First-principles data

optB86b-vdW predicts that Hf2Mn3Ta (space group R-3m, No. 166) has a volume per atom of 15.3 Å³/atom.
PBEsol+DMFT predicts that Co7Pt2Y3 (space group R-3m, No. 166) has a long-time d-shell moment in the paramagnet (maximum over sites) of 0.642 μ_B, a largest instantaneous d-shell moment m_inst of 1.578 μ_B and a m*/m_band of 1.991.
MS2 predicts that Cu4Ge2SSeTe4 (space group Cm, No. 8) has a near-Fermi-level density of states (DOS, window half-width ≈ 0.4 eV) of 0.287 states/eV per atom.
rVV10 gives CSe2 (space group Pa-3, No. 205) (under 3 GPa) a volume per atom of 24.3 Å³/atom.
DFT (LDA) gives C3Ge4Si6Sn (space group Cm, No. 8) a near-Fermi-level density of states (DOS, window half-width ≈ 0.4 eV) of 0.185 states/eV per atom.
DFT-PBEsol predicts that Ba2Cu2MnO2Se2 (space group I4/mmm, No. 139) has a D_calc of 6.672 g/cm3, a mean nearest-neighbour (NN) spacing of 2.388 Å, a lattice parameter a of 4.061 Å, a unit cell dimension c of 19.52 Å and an average Mn-site bond length (4 nearest neighbors) of 2.030 Å.
r2SCAN+D3(BJ) gives Bi2S3Sb2Te3 (space group Pm, No. 6) (remark: doubtful: the gap is so narrow that the bands may be inverted) a hole effective mass mh* harmonically averaged over directions of 0.171 m_0.
DFT-r2SCAN gives CoNi2Pd6Sn3 (space group C2/m, No. 12) a near-Fermi-level density of states (DOS, window half-width ≈ 0.4 eV) of 0.409 states/eV per atom, a DOS spin polarization near EF of -11.31 % and a max. atomic spin moment ms of 1.948 μ_B.
PET-OMAD-S (machine-learned potential) gives Mg2PbCl6 (space group P-31m) (+3% biaxial strain in the (0001) plane) a volume per atom of 25.3 Å³/atom.
DFT-PBEsol gives ordered Sn0.3Ge0.7 (space group I-4m2, No. 119) a near-Fermi-level density of states (DOS, window half-width ≈ 0.2 eV) of 0.113 states/eV per atom.
TPSS gives Ta3Cr3Ge2 (space group R32) a near-Fermi-level density of states (DOS, window half-width ≈ 0.2 eV) of 0.510 states/eV per atom.
MACE-MPA-0 (machine-learned potential) predicts that Mn2SnAl (space group P4/mmm) (remark: doubtful: the cell is unstable against strain in DFT) has a c11 of 84.24 GPa, a c12 of 96.52 GPa, a c13 of 64.00 GPa, a c33 of 148.5 GPa and a c44 of 49.63 GPa.
DFT-HSE06 predicts that Co3Ge3Pd2 (space group P3m1, No. 156) has a net magnetization of 0.64 μB per atom.
HSE12s predicts that Ir3Si2 (space group P-3m1) (+2% biaxial strain in the (0001) plane, other dimensions held) has a near-Fermi-level density of states (DOS, window half-width ≈ 0.2 eV) of 0.179 states/eV per atom.
N12 gives Ta5W4Co (space group P4/mmm) a formation energy per atom of -0.08 eV/atom.
DFT-HSE06 predicts that tetragonal CaO3Ti (+0.75% [110] uniaxial strain) has a volume per atom of 11.2 Å³/atom. In experiments on unstrained CaO3Ti (I4/mcm), the volume is 11.76 Å³/atom (298 K, diffraction).
DFT-HSE06 gives CoPdRuV (space group Pmmm, No. 47) a calculated VBM–CBM gap of 0.00 eV.
vdW-DF2 gives MgRh4In3 (space group Cmmm) a near-Fermi-level density of states (DOS, window half-width ≈ 0.2 eV) of 0.200 states/eV per atom.
DFT-r2SCAN predicts that CGe7 (space group Pmm2, No. 25) ((010) biaxial strain, ε = +3%) has a lattice parameter a of 3.930 Å, a cell length b of 7.594 Å, a unit cell dimension c of 5.559 Å, a D_calc of 5.210 g/cm3, a mean nearest-neighbour (NN) spacing of 2.259 Å and a d_min(Ge–first shell) of 2.036 Å.
TASK predicts that BaBiCu (space group P6_3/mmc, No. 194) has a calculated VBM–CBM gap of 0.32 eV.
WC gives AmO2 (space group I4_1/amd, No. 141) a net magnetization of 1.67 μB per atom.
DFT-r2SCAN predicts that Ni5PSn (space group P4/mmm, No. 123) has an incompressibility of 194 GPa.
PBE0 predicts that GeHf4S7Se3 (space group P3m1, No. 156) has a calculated VBM–CBM gap of 1.20 eV.
DFT-PBEsol gives As2S2Sb4Se (space group P1, No. 1) (P1 configuration) a D_calc of 5.624 g/cm3, a mean nearest-neighbour (NN) spacing of 2.690 Å, a lattice parameter a of 6.996 Å, a cell length b of 7.863 Å and a unit cell dimension c of 9.124 Å.
M05-2X predicts that Ca2LaRuO6 (space group P-1) has a max. atomic spin moment ms of 2.420 μ_B.
rev-vdW-DF2 gives S2Se2Te2Zr3 (space group P3m1, No. 156) a formation energy per atom of -1.32 eV/atom.
PBEsol+DMFT gives MnRu5Si4 (space group P4/mmm) (remark: not the ground state) a long-time d-shell moment in the paramagnet (maximum over sites) of 3.500 μ_B and a largest instantaneous d-shell moment m_inst of 3.683 μ_B.
MACE-MPA-0 (machine-learned potential) gives CuNi5Zn2 (space group I4/mmm, No. 139) a lowest optical phonon frequency at Γ (imaginary shown as negative) of 96.08 1/cm.
DFT (LDA) predicts that delafossite AgO2Sc (remark: doubtful: it includes the strain energy of another functional's geometry) has a formation energy per atom of -2.53 eV/atom.
mBJ gives Bi2O7Si2 (space group C2/m, No. 12) ((001) biaxial strain, ε = +1%) a hole effective mass mh* harmonically averaged over directions of 1.039 m_0.
MACE-MPA-0 (machine-learned potential) predicts that Nb2Ru3Ti2W (space group I4mm, No. 107) has an aggregate shear-wave velocity VS of 2.821 km/s and a Debye temperature from elastic constants of 376.3 K.
DFT-r2SCAN predicts that Ba6Ni5O15 (space group R32, No. 155) ((10-10)-plane biaxial strain: +2%, cell clamped out of plane) has a net magnetization of 0.08 μB per atom.